First-principles data

Calculations on Sn2F3I (Cmcm) (+1% axial strain in the [100] direction) with GGA-PBEsol yield an electron band mass of 0.38 m_e. With LDA, we obtain for Ge3Si3N8 (C2) (+2.4% uniaxial strain along [001]) an electron band mass of 0.40 m_e. With r²SCAN, we obtain for Sc4InN5 (Immm) an electron band mass of 0.34 m_e. Calculations on ScGaAl2N4 (P4/mmm) with AM05 yield an electron band mass of 0.21 m_e. With PW91, we obtain for KCu2NbSe4 (Ama2) (-2.4% equibiaxial strain in (001)) (remark: doubtful) an electron band mass of 1.87 m_e. Calculations on Ca4AsI5 (I4/mmm) with PBE+D3(BJ) yield an electron band mass of 0.43 m_e. Calculations on LaYLu2O6 (Pm) (-1% axial strain in the [100] direction) with r²SCAN yield an electron band mass of 0.66 m_e. With r²SCAN, we obtain for ScBi2GaO6 (R-3) (remark: doubtful) an electron band mass of 0.54 m_e. With LDA, we obtain for Sc3InAlN5 (R3m) an electron band mass of 0.46 m_e. With LDA, we obtain for cubic STO (pressure: 2 GPa) an electron band mass of 0.53 m_e. In experiments on SrTiO3 (Pm-3m), the electron mass is 1.8 mₑ (roughly, a density-of-states mass, at light doping, below 9 K, from the electronic specific heat, on Nb-doped single crystals). With r²SCAN, we obtain for marcasite-type ruthenium diarsenide (+3% equibiaxial strain in (001), other strain components zero) an electron band mass of 0.76 m_e. Calculations on Li2Al2SiGe3O12 (P1) (-0.8% axial strain in the [100] direction) with GGA-PBE yield an electron band mass of 0.45 m_e. Calculations on Ca2BiNbO6 (Amm2) with AM05 yield an electron band mass of 0.95 m_e. With GGA-PBE, we obtain for Sc3YIn2N6 (C2/m) an electron band mass of 0.31 m_e. Calculations on CdHfMoO6 (P312) with r²SCAN yield an electron band mass of 1.38 m_e. Calculations on LiC (Immm) (-2.25% equibiaxial strain in (100), other strain components zero) with GGA-PBE yield an electron band mass of 0.59 m_e.